DFT results

CsCl-type cobalt monosilicide in Pm3̄m, no. 221 | PBEsol | density ρ 6.861 g/cc | average nearest-neighbor distance ⟨dNN⟩ 2.392 Å | lattice parameter along the a axis 2.762 Å | min. NN distance for Co 2.392 Å; vs observed: CoSi (B20, P213): density = 6.5 g/cm³
tetragonal lithium antimonide (Li₃Sb) in P4/mmm, no. 123 | PBEsol | density ρ 3.303 g/cc | average nearest-neighbor distance ⟨dNN⟩ 2.930 Å | lattice parameter along the a axis 4.144 Å | lattice constant c 4.175 Å | average nearest-neighbor distance at the 12-coordinate Li site 2.937 Å; vs observed: Li3Sb (phase not stated): density = 3.2 g/cm³ (290 K)
GaGe2SbTe5 in P3m1 | r²SCAN+rVV10 | density ρ 6.372 g/cc | average nearest-neighbor distance ⟨dNN⟩ 2.903 Å | lattice parameter along the a axis 4.165 Å | lattice constant c 16.91 Å | average nearest-neighbor distance at the 6-coordinate Ga site 2.909 Å
tetragonal Sr₂ZrSnO₆ in P4/mbm, no. 127 | r2SCAN | density ρ 5.858 g/cc | average nearest-neighbor distance ⟨dNN⟩ 2.175 Å | lattice parameter along the a axis 5.747 Å | lattice constant c 8.260 Å
D022 VPd₃ | PBEsol (remark: not the ground state) | density ρ 10.97 g/cc | average nearest-neighbor distance ⟨dNN⟩ 2.697 Å | lattice parameter along the a axis 3.814 Å | lattice constant c 7.704 Å | average nearest-neighbor distance at the 12-coordinate V site 2.706 Å; vs observed: a = 3.847, c = 7.753 Å (D022)
rhombohedral Al₃GaAs₄ in R3m, no. 160 | PBE | density ρ 3.962 g/cc | average nearest-neighbor distance ⟨dNN⟩ 2.482 Å | lattice parameter along the a axis 4.057 Å | lattice constant c 39.72 Å | average nearest-neighbor distance at the 4-coordinate Al site 2.482 Å
hexagonal PtMoSe₂Te₂ in P6̄m2, no. 187 | rev-vdW-DF2 | density ρ 8.499 g/cc | average nearest-neighbor distance ⟨dNN⟩ 2.652 Å | lattice parameter along the a axis 3.442 Å | average nearest-neighbor distance at the 6-coordinate Pt site 2.732 Å
C15 TaCo2 in Fd-3m | PBE | density ρ 13.09 g/cc | average nearest-neighbor distance ⟨dNN⟩ 2.512 Å | lattice parameter along the a axis 6.718 Å | average nearest-neighbor distance at the 6-coordinate Co site 2.375 Å; vs observed: a = 6.72 Å (β, C15 Cu2Mg type, high-temperature phase); TaCo2 (α, MgZn2 type, P63/mmc): density = 12.73 g/cm³ (X-ray density, X-ray diffraction)
C15 TaV2 in Fd-3m | r2SCAN | density ρ 10.49 g/cc | average nearest-neighbor distance ⟨dNN⟩ 2.655 Å | lattice parameter along the a axis 7.101 Å | average nearest-neighbor distance at the 16-coordinate Ta site 2.976 Å; vs observed: a = 7.16 Å (diffraction)
orthorhombic ScB₂N₃ in Cmc2₁, no. 36 | PBEsol | density ρ 3.813 g/cc | average nearest-neighbor distance ⟨dNN⟩ 1.668 Å | lattice parameter along the a axis 2.751 Å | cell parameter along the b axis 15.94 Å | lattice constant c 4.313 Å | average nearest-neighbor distance at the 4-coordinate Sc site 2.081 Å
Ga2InAlP4 in P3m1, P3m1 order with 30% unlike pairs | PBEsol | density ρ 3.921 g/cc | average nearest-neighbor distance ⟨dNN⟩ 2.381 Å | lattice parameter along the a axis 3.914 Å | lattice constant c 25.86 Å
orthorhombic ReMoO₆ in Amm2, no. 38 | rev-vdW-DF2 | density ρ 6.276 g/cc | average nearest-neighbor distance ⟨dNN⟩ 1.811 Å | lattice parameter along the a axis 3.765 Å | cell parameter along the b axis 3.775 Å | lattice constant c 14.08 Å | average nearest-neighbor distance at the 5-coordinate Re site 1.870 Å
trigonal Zr₂Mo₃C₃Sn₂ in P3m1, no. 156 | rev-vdW-DF2 | density ρ 6.864 g/cc | average nearest-neighbor distance ⟨dNN⟩ 2.292 Å | lattice parameter along the a axis 3.351 Å | lattice constant c 18.51 Å | average distance from the Zr site to the atoms in its nearest-neighbour shell 2.872 Å
trigonal Ni₄SeTe₃ in P3̄m1, no. 164, ordered P3̄m1 structure with 25% unlike-atom pairs | PBE | density ρ 8.147 g/cc | average nearest-neighbor distance ⟨dNN⟩ 2.605 Å | lattice parameter along the a axis 3.951 Å | lattice constant c 21.00 Å
orthorhombic niobium pentoxide (Nb₂O₅) in Pbam, no. 55 | PBE | density ρ 3.578 g/cc | average nearest-neighbor distance ⟨dNN⟩ 1.843 Å | lattice parameter along the a axis 5.707 Å | cell parameter along the b axis 12.09 Å | lattice constant c 3.574 Å; vs observed: Nb2O5 (phase not stated): density = 4.47 g/cm³ (theoretical (fully dense))
antiperovskite Ca3SnO in Pm-3m, +1.5% uniaxial strain along [001] | PBE | density ρ 3.683 g/cc | average nearest-neighbor distance ⟨dNN⟩ 2.626 Å | min. O–1NN distance 2.417 Å | d_max from O to its first coordination shell 2.461 Å | mean lateral strain ε_lat -0.319 %
orthorhombic tantalum pentoxide (Ta₂O₅) in Pbam, no. 55 | r2SCAN | density ρ 6.064 g/cc | average nearest-neighbor distance ⟨dNN⟩ 1.863 Å | lattice parameter along the a axis 5.643 Å | cell parameter along the b axis 12.02 Å | lattice constant c 3.569 Å | min. NN distance for Ta 1.818 Å; vs observed: Ta2O5 (phase not stated): density = 8.2 g/cm³ (printed as specific gravity)
rhombohedral lead metastannate (PbSnO₃) in R32, no. 155 | PBE | density ρ 8.038 g/cc | average nearest-neighbor distance ⟨dNN⟩ 2.187 Å | lattice parameter along the a axis 5.963 Å | lattice constant c 15.05 Å | average nearest-neighbor distance at the 6-coordinate Sn site 2.142 Å; vs observed: PbSnO3 (phase not stated): density = 8.1 g/cm³
monoclinic Hf₂Mo₂S₃Te₅ in Pm, no. 6 | r²SCAN+D3(BJ) | density ρ 7.061 g/cc | average nearest-neighbor distance ⟨dNN⟩ 2.603 Å | lattice parameter along the a axis 6.068 Å | cell parameter along the b axis 3.546 Å | lattice constant c 14.04 Å | β angle of the conventional unit cell 92.55 degrees
rhombohedral Cd₂GeSiO₆ in R3, no. 146 | PBEsol | density ρ 6.416 g/cc | average nearest-neighbor distance ⟨dNN⟩ 1.897 Å | lattice parameter along the a axis 5.019 Å | lattice constant c 15.01 Å | average nearest-neighbor distance at the 3-coordinate Cd site 2.188 Å
tetragonal NaTi₂CAs in P4mm, no. 99 | PBEsol | density ρ 3.588 g/cc | average nearest-neighbor distance ⟨dNN⟩ 2.254 Å | lattice parameter along the a axis 4.034 Å | lattice constant c 5.850 Å | average nearest-neighbor distance at the 4-coordinate As site 2.550 Å
trigonal CoAgGa in P3m1, no. 156, ferromagnetic (0001) planes stacked antiferromagnetically | PBE | density ρ 8.827 g/cc | average nearest-neighbor distance ⟨dNN⟩ 2.560 Å
simple cubic Ge in Pm-3m | PBE | density ρ 6.055 g/cc | average nearest-neighbor distance ⟨dNN⟩ 2.711 Å | lattice parameter along the a axis 2.711 Å | average nearest-neighbor distance at the 6-coordinate Ge site 2.711 Å; vs observed: Ge (diamond cubic, Fd-3m): density = 5.323 g/cm³ (293 K)
nickel (Ni) | PBEsol (remark: doubtful) | density ρ 9.366 g/cc; vs observed: density = 8.908 g/cm³ (298 K)